Computed values

r2SCAN+U predicts that RbFeO2 (P21) has a net magnetization μ₀M with unconstrained spin directions of 0.00 T and a m_net per magnetic atom (spins free to rotate) of 0.00 Bohr magnetons.

r2SCAN+rVV10 predicts that TiGa2S5 (P21/m) has a net magnetic moment μ of 0.00 μ_B/atom.

DFT-r2SCAN gives Cu2ZnI4 (I-42m) a modulus of rigidity (G) of 12 GPa and a modulus of elasticity of 32 GPa.

DFT-r2SCAN gives triclinic NbBiO4 an incompressibility of 88 GPa.

DFT-r2SCAN gives CoNaH4 (Imma) an incompressibility of 50 GPa.

r2SCAN-L predicts that RbSbO3 (R-3) (element: O) has an average ¹⁷O isotropic shielding of 21 ppm and a site-to-site variation in ¹⁷O isotropic magnetic shielding of 0 ppm.

r2SCAN+rVV10 gives Y2PtP2S (Immm) (no spin) a density of 6.26 g/cm3 and a cohesive energy (E_coh) of 5.58 eV/atom.

DFT-r2SCAN predicts that the (101) surface of CaYH4 (P4/mmm) has a work function Φ of 2.88 eV.

r2SCAN+U gives CoO (C2221) a μ_0M_s of 0.00 T and a lowest energy among non-FM spin configurations, referenced to FM of -53.8 meV per magnetic atom.

When ScVO4 (I41/amd) is measured, the volume is 11.72 Å³/atom (diffraction). DFT-r2SCAN gives zircon-type ScVO4 (I41/amd) an atomic volume of 11.7 Å^3/atom.

DFT-r2SCAN gives Co9WTi2 (P-3m1) a formation energy from the elements of -0.06 eV/atom.

DFT-r2SCAN gives RuCoS4 (P21/c) an incompressibility of 141 GPa.

DFT-r2SCAN gives NaBaTaReO6 (F-43m) a highest magnetic moment on any atom of 1.25 Bohr magnetons, a μ_0M_s of 0.00 T, a magnitude of the spin polarisation P at the Fermi energy of 0.00 % and a lowest energy among non-FM spin configurations, referenced to FM of -198.4 meV per magnetic atom.

DFT-HSE06 predicts that Ta7IrHf4Ba6Tl6O36 (P-3m1) has a computed VBM–CBM gap of 2.83 eV.

r2SCAN+rVV10 predicts that NiCO3·5H2O (P-1) has a density of 2.37 g/cm3, a formation energy ΔEcp relative to the most competing phases of 24 meV per atom and a cohesive energy (E_coh) of 4.08 eV/atom.

r2SCAN+rVV10 gives RuAu2Te3 (P63/mmc) a net magnetic moment μ of 0.00 μ_B/atom.

r2SCAN+U+rVV10 predicts that SnCoNiO5 (P-1) has a formation energy from the elements of -1.14 eV/atom.

r2SCAN+rVV10 predicts that Ti2Mg2Se5 (P21/m) (remark: the magnetic order is undecided) has a net magnetic moment μ of 0.22 μ_B/atom.

DFT-r2SCAN predicts that HfMnN (P21/m) has a modulus of rigidity (G) of 135 GPa and a modulus of elasticity of 316 GPa.

DFT-HSE06 gives CdSrSb2O7 (Imma) a computed VBM–CBM gap of 3.33 eV.

PBEsol+DMFT at 600 K with a fixed double counting, paramagnetic predicts that Co3BaN2 (P-3m1) (double counting: fixed, bands: pbesol, kelvin: 600) has a DMFT bandgap Eg in the PM phase of 0.0 eV, a m*/m_DFT from DMFT of 2.19, a coefficient of the T-linear electronic heat capacity per formula unit in DMFT of 91.6 mJ/(mol K²), a max. long-lived local moment mz (DMFT, PM phase) of 0.80 Bohr magnetons and a largest single-axis instantaneous local moment from dynamical mean-field theory of 1.63 Bohr magnetons.

HSE06 with spin-orbit coupling gives CdTe (P42/mnm) a ΔEg (smallest vertical gap minus band gap, HSE06 with SOC) of 0.00 eV and a spin–orbit lowering of the HSE06 gap Eg of 0.30 eV.

DFT-r2SCAN predicts that Ga2Mg3O4 (P-3m1) has a formation energy from the elements of -2.32 eV/atom.

DFT-HSE06 gives VCu12As3S16 (R3c) a computed smallest direct gap of 1.60 eV.

DFT-r2SCAN predicts that La2Ca2O5 (C2/m) has an atomic volume of 17.2 Å^3/atom.

r2SCAN+rVV10 gives Fe2PdS4 (I4/m) a density of 3.94 g/cm3, a formation energy ΔEcp relative to the most competing phases of 129 meV per atom and a cohesive energy (E_coh) of 4.20 eV/atom.

r2SCAN+U predicts that TiHfAuO5 (P2/m) has a computed smallest direct gap of 0.49 eV.

DFT-r2SCAN predicts that V4SnTl3O16 (Pmm2) has a density of 6.43 g/cm3, a formation energy ΔEcp relative to the most competing phases of 125 meV per atom, a cohesive energy (E_coh) of 4.89 eV/atom and a density of states at the Fermi level of 0.15 per eV per atom.

DFT-r2SCAN predicts that ScYS3 (Pnma) has a first-step gravimetric O2 capacity of 7.0 %.

r2SCAN+U gives GaMnZnCuO4 (I-4) (remark: the magnetic order is undecided) a highest magnetic moment on any atom of 4.06 Bohr magnetons, a μ_0M_s of 0.60 T, a magnitude of the spin polarisation P at the Fermi energy of 100 % and a lowest energy among non-FM spin configurations, referenced to FM of 1 meV per magnetic atom.

r2SCANh predicts that Ca4HfSi4O14·5H2O (P1) has a computed smallest direct gap of 5.93 eV, a density of 3.32 g/cm3 and a formation energy ΔEcp relative to the most competing phases of 39 meV per atom.

DFT-PBEsol predicts that Sn3TiSb5 (Pm) has a formation energy from the elements of -0.13 eV/atom.